At the DFT-r2SCAN level, Li₄GeCO₆ (#5) (remark: doubtful) shows an average electron effective mass of 1.30 m₀.
At the HSE06@PBE level, LuGaO3 (Cm) shows a theoretical minimum vertical band gap of 4.695 eV.
According to DFT (LDA), Mo₃ReS₅Se₃ (#156) (under uniaxial strain of +2.4% in the [11-20] direction, other dimensions fixed) has an average DOS within approximately ±0.4 eV of the Fermi level of 0.318 states/eV per atom.
At the PBE+D3(BJ) level, WSSe (#160) (under 2 GPa) shows an atomic volume of 18.0 Å3/atom.
At the DFT-PBE level, Y₅Si₃Ge (#193) shows an isotropic shear modulus μ (Hill approximation) of 40.13 GPa, an aggregate Young's modulus Y (VRH) of 101.4 GPa, an elastic stiffness constant C11 of 135.9 GPa, an elastic stiffness constant C12 of 65.31 GPa, an elastic stiffness constant C13 of 37.95 GPa and an elastic stiffness constant C33 of 103.8 GPa.
At the DFT-r2SCAN level, In₃GaPSb₂As (#25) (uniaxial strain ∥ [001]: -3%) shows a lowest zone-centre optic mode frequency (negative when imaginary) of 45.28 1/cm.
At the DFT-PBEsol level, Fe4CoPdNi2 (Amm2) (+3% biaxial strain in the (001) plane) shows a distance from Fe to its farthest first-shell neighbor of 2.704 angstrom and a strain component in the direction normal to (001) of -2.361 %.
At the DFT-r2SCAN level, beta-tin telluride shows a bulk modulus B of 44 GPa. When SnTe (Fm-3m) is measured, the bulk modulus is 44.7 GPa (cubic, single crystal, 150 K, from single-crystal elastic constants).
At the DFT-PBEsol level, Al₂WHfN₄ (#156) shows a ρ_calc of 10.01 g cm⁻³, a mean nearest-neighbor separation of 2.083 angstrom, an a-axis lattice constant of 2.886 angstrom, a lattice parameter c of 21.72 angstrom and an average Al-site bond length (6 nearest neighbors) of 2.073 angstrom.
At the PET-OMat-S (machine-learned potential) level, Fe₂PtNi₉ (#65) (uniaxial strain ∥ [100]: -0.8%) shows a ΔE vs. the undeformed cell of 0.572 meV per atom and a uniaxial stress (tension positive) of -2.044 GPa.
At the optB88-vdW level, TiMo₂NbS₈ (#156) shows an atomic volume of 18.9 Å3/atom.
At the GW (G0W0@PBE) level, AlSb (F-43m) (+3% biaxial strain in the (111) plane, other dimensions held) shows a theoretical minimum vertical band gap of 1.550 eV. Experimentally, unstrained AlSb (zincblende, F-43m) has a smallest direct gap of 2.22 eV.
According to DFT-r2SCAN, orthorhombic-II zirconia has a lowest zone-centre optic mode frequency (negative when imaginary) of 112.2 1/cm, an average ε_∞ of 5.763 and a directionally averaged long-wavelength refractive index of 2.401. Experiment gives ZrO2 (phase not stated) an electronic permittivity of 4.8 (from refractive index squared) and a refractive index of 2.05 (at 525 nm, approximate, for 500-550 nm).
At the mBJ level, B₂NP (#25) (under 1 GPa) shows an average electron effective mass of 0.90 m₀.
According to DFT-r2SCAN, FePtNi₂ (#47) has a net spin moment of 1.22 Bohr magnetons per atom.
At the PET-OMat-S (machine-learned potential) level, fluorite-type cobalt disilicide (#225) (under 6 GPa) (remark: without LO-TO splitting) shows a maximum zone-center phonon frequency (no LO-TO splitting) of 357 1/cm.
According to DFT (LDA), MnPtSb (#216) has a net spin moment of 1.34 Bohr magnetons per atom. Experiment gives it a saturation moment per atom of 1.33 μB (C1_b half-Heusler).
According to MACE-MPA-0 (machine-learned potential), lanthanum lutetium oxide (#156) (+1.6% (0001) biaxial strain) has a ΔE vs. the undeformed cell of 5.407 meV per atom and a mean in-plane normal stress in the tension-positive convention of 3.596 GPa.
According to DFT-PBEsol, Cu₃Se₂ (#113) (+1.5% (001) biaxial strain) has an atomic volume of 17.0 Å3/atom. As measured, unstrained Cu3Se2 (P-421m) has a volume of 17.54 Å³/atom (diffraction).
At the DFT-r2SCAN level, SnSi3O8 (C2/m) (remark: doubtful: it includes the strain energy of another functional's geometry) shows a formation enthalpy of -2.57 eV/atom.
At the DFT-PBEsol level, ordered EuGa₀.₅Al₁.₅ (#166) shows an atomic volume of 20.6 Å3/atom.
At the PET-OMat-S (machine-learned potential) level, HfTiNbRuN₄ (#10) shows a formation enthalpy of -0.97 eV/atom.
According to DFT-PBEsol, rutile hafnium oxide (remark: doubtful) has a mean nearest-neighbor separation of 2.087 angstrom, an a-axis lattice constant of 4.839 angstrom and an average Hf-site bond length (6 nearest neighbors) of 2.089 angstrom.
At the SevenNet-l3i5 (machine-learned potential) level, In₂Ga₂AsP₃ (#44) (under 0.5 GPa) shows an atomic volume of 20.8 Å3/atom.
At the MACE-MPA-0 (machine-learned potential) level, Zr₄PtZn (#12) (+2% biaxial strain parallel to (001), zero out-of-plane strain) shows a ΔE vs. the undeformed cell of 13.52 meV per atom and a mean in-plane normal stress in the tension-positive convention of 4.965 GPa.
At the PBE+U level, Gd₂LaAu₄Al₄ (#71) shows a net spin moment of 1.35 Bohr magnetons per atom.
At the DFT-r2SCAN level, Sn₄SSeTe₂ (#6) shows an average electron effective mass of 0.21 m₀.
At the DFT (LDA) level, MnFe₂Ni (#123) (uniaxial strain ∥ [001]: -2%) (remark: doubtful) shows an average DOS within approximately ±0.2 eV of the Fermi level of 1.351 states/eV per atom, a mean carrier speed at the Fermi energy of 2.826 10⁵ m/s, a spin polarization around the Fermi energy of -3.25 %, a largest local spin magnetic moment μ_spin of 1.154 μB, a ΔE vs. the undeformed cell of 3.168 meV per atom and a uniaxial stress (tension positive) of -5.179 GPa.
At the DFT-PBEsol level, In₃As₂Sb (#156) shows a ρ_calc of 5.619 g cm⁻³, a mean nearest-neighbor separation of 2.665 angstrom, an a-axis lattice constant of 4.410 angstrom, a lattice parameter c of 10.81 angstrom and an average In-site bond length (4 nearest neighbors) of 2.703 angstrom.
According to PBE+U, Li₂TaNbO₆ (#148) (remark: doubtful) has a directionally averaged hole effective mass (harmonic mean) of 1.701 m₀.
According to DFT-PBEsol, GeSO₃ (#11) has a ρ_calc of 3.367 g cm⁻³, a mean nearest-neighbor separation of 1.649 angstrom, an a-axis lattice constant of 4.537 angstrom, a unit-cell parameter b of 5.238 angstrom, a lattice parameter c of 6.703 angstrom and a lattice parameter β (conventional cell) of 109.0 °.
According to DFT-PBE, V₃RuPd₂As₃ (#8) has an atomic volume of 15.2 Å3/atom.